crystal  space group  case  method  remark  result  lab value
orthorhombic Cl4V  I222  -  r²SCAN+U+rVV10  the magnetic order is undecided  maximum atomic magnetic moment μ_max 0.89 μ_B; saturation magnetic polarisation Js 0.08 T; ferromagnetic stabilization energy relative to the lowest competing magnetic order 0.0 meV per magnetic atom  -
LiB3O5  Cm  -  r²SCANh  -  magnetic moment per atom 0.00 μB/atom  -
orthorhombic H3NaSi  Pnma  -  r²SCAN  -  formation energy -0.10 eV per atom  -
orthorhombic Ni5Sc8Si7  Amm2  -  PBE  -  calculated band gap 0.00 eV  -
rhombohedral Br6CaPb2  R-3m  -  r²SCAN+rVV10  -  density 5.05 g cm⁻³; ΔE vs. competing phases 28 meV/atom; cohesive energy (E_coh) 3.36 eV per atom  -
Ba3MgTa2O9  P-3m1  no spin  r²SCAN  -  formation energy -3.31 eV per atom  -
rhombohedral Cl3CuV  R-3c  -  r²SCAN+U  -  density 3.65 g cm⁻³  -
trigonal AgAlSe2  P3m1  -  HSE06  -  atomic volume 21.5 A^3/atom  AgAlSe2 (I-42d): volume = 23.83 Å³/atom (diffraction)